Computed values

Ni3Pd3GeSi5 (P4mm, tetragonal), -1.2% uniaxial strain along [110]
functional: r2SCAN+rVV10
volume: 12.9 Å³ per atom

hexagonal molybdenum(IV) telluride, +0.75% biaxial strain in the (11-20) plane
functional: HSE06
calculated band gap: 1.22 eV
experiment: unstrained MoTe2 (2H, P63/mmc): band gap = 0.88 eV (300 K, infrared measurement at ambient conditions)

ordered CdSe0.75Te0.25 (R3m, rhombohedral)
functional: PET-MAD-S 1.6 (machine-learned potential)
energy of formation: -0.71 eV per atom

HgAg2GeSeTe3 (P1, triclinic)
functional: PET-OMat-S (machine-learned potential)
remark: doubtful: a label or description may not fit the structure that was computed
energy relative to the Cm order with 50% unlike pairs: 0.048 meV/atom

Sn5S2SeTe2 (I4mm, tetragonal), at 2 GPa
functional: PET-OMat-S (machine-learned potential)
volume: 28.0 Å³ per atom

ZnMgSSe (Pm, monoclinic)
functional: LDA
volume: 21.7 Å³ per atom

Ni10Mg2As3P (C2, monoclinic)
functional: r2SCAN
lattice constant a: 7.449 Å
lattice constant b: 8.961 Å
lattice constant c: 7.007 Å
density: 7.174 g/cm³
mean distance to the nearest neighbour: 2.298 Å
β of the conventional cell: 118.1 °

indium(II) telluride-I
functional: HSE06
calculated band gap: 0.33 eV
experiment: band gap = 0.4 eV (tetragonal TlSe-type, 77 K, scanning tunnelling spectroscopy)

GaPd2 (C2/m, monoclinic)
functional: r2SCAN+SOC
density of states within about 0.2 eV of the Fermi level: 0.278 states/eV per atom

Al4Ga3CuCa2 (P-4m2, tetragonal)
functional: PET-OMat-S (machine-learned potential)
remark: without LO-TO splitting
top optical phonon: 323 cm⁻¹

Si2H8NO2P (P21/c)
functional: r2SCAN+D3(BJ)-ATM
remark: without LO-TO splitting
top optical phonon: 3108 cm⁻¹

Co3ZrTi2 (P4/mmm, tetragonal), on the lattice of Hf2ZrCo3
functional: PBEsol+DMFT
calculated band gap: 0.00 eV